hexagonal Cu3P: theory against experiment

Volume
- calculated, r2SCAN meta-GGA: 12.29 Å³/atom
- calculated, r2SCAN+rVV10: 12.14 Å³/atom
- lab: 12.61 Å³/atom (diffraction)

Formation energy
- calculated, DFT (PBEsol): -0.059 eV/atom
- calculated, PET-OMAD-S (machine-learned potential): -0.061 eV/atom
- calculated, MACE-MPA-0 (machine-learned potential): -0.026 eV/atom
- calculated, r2SCAN meta-GGA: -0.042 eV/atom
- calculated, HSE06 hybrid DFT: -0.118 eV/atom
- calculated, r2SCAN+rVV10: -0.045 eV/atom
- lab: -129 kJ/mol, or -0.3342 eV/atom (formation enthalpy, 298 K, relative to white phosphorus)
- lab: -30.82 kcal/mol, or -0.3341 eV/atom (formation enthalpy, 298 K)
- lab: -151.5 kJ/mol, or -0.3925 eV/atom (formation enthalpy, 298 K)
- lab: -32 kcal/mol, or -0.347 eV/atom (formation enthalpy)

Lattice constant c
- calculated, r2SCAN meta-GGA: 7.131 Å
- calculated, DFT (PBEsol): 7.099 Å
- lab: 7.149 Å (hP24)
- lab: 7.12 Å (hexagonal)
- lab: 7.136 Å (diffraction)

Lattice constant a
- calculated, r2SCAN meta-GGA: 6.909 Å
- calculated, DFT (PBEsol): 6.854 Å
- lab: 6.999 Å (diffraction)

Density
- calculated, r2SCAN meta-GGA: 7.49 g/cm³
- calculated, r2SCAN+rVV10: 7.58 g/cm³
- lab: 7.15 g/cm³
- lab: 7.147 g/cm³